{"formula": "Ge5C", "sg": "P-62m", "case": "arsenic atom occupying a carbon lattice site, 25% As", "xc": "DFT-r2SCAN", "remark": "doubtful", "density of states within about 0.4 eV of the Fermi level [states/eV per atom]": 0.167}
{"formula": "Si3C", "sg": "P3m1", "case": "neutral vacancy on the silicon sublattice (site 1 of 9), 36-atom cell, C-rich", "xc": "PET-OMAD-S (machine-learned potential)", "formation energy [eV]": 4.16}
{"formula": "Pb4S2TeSe", "sg": "Fmm2", "xc": "DFT-r2SCAN", "mean electron effective mass [electron masses]": 0.17}
{"formula": "InGaSSe", "case": "sheet", "xc": "PBEsol+D3", "electron affinity [eV]": 4.53}
{"formula": "chalcopyrite zinc tin phosphide", "case": "(110)-oriented surface, 4.0 Å film", "xc": "HSE06@PBE", "calculated smallest direct gap [eV]": 2.212, "lab value": "bulk ZnSnP2 (chalcopyrite, I-42d): band gap 1.6 eV"}
{"formula": "zincblende indium(III) phosphide", "xc": "DFT-PBEsol", "formation energy [eV per atom]": -0.20, "lab value": "formation enthalpy -88.7 kJ/mol, or -0.46 eV/atom (298 K)"}
{"formula": "Si4Ge3C", "sg": "P-43m", "xc": "PET-OMat-S (machine-learned potential)", "shear modulus (Hill average) [GPa]": 50.63, "Young's modulus (Hill average) [GPa]": 128.1, "energy of mixing from SiGe and SiC in the F-43m structure [meV/atom]": 251.9, "Poisson's ratio (Hill average)": 0.265, "Vickers hardness (empirical estimate) [GPa]": 7.644, "longitudinal speed of sound in a polycrystal [km/s]": 6.416}
{"formula": "Ta2CS", "sg": "R-3m", "case": "(11-20)-oriented surface, 4.9 Å film", "xc": "SevenNet-0 (machine-learned potential)", "surface energy [J/m²]": 1.50}
{"formula": "CdBa2As2", "sg": "Cmc21", "case": "(100)-oriented surface, 9.1 Å film", "xc": "PBE+D3", "remark": "doubtful: it includes the strain energy of another functional's geometry", "surface energy [J/m²]": 0.87}
{"formula": "NbBiLi2O6", "sg": "R3", "xc": "HSE06@PBE", "calculated band gap [eV]": 2.98}
{"formula": "GaIn3Se3S", "sg": "P3m1", "case": "neutral selenium-on-sulfur antisite defect, 32-atom cell, from the pure elements", "xc": "r2SCAN+D3(BJ)", "formation energy [eV]": 0.20}
{"formula": "FeNiB2", "sg": "Pmn21", "xc": "DFT-r2SCAN", "density of states within about 0.4 eV of the Fermi level [states/eV per atom]": 0.375}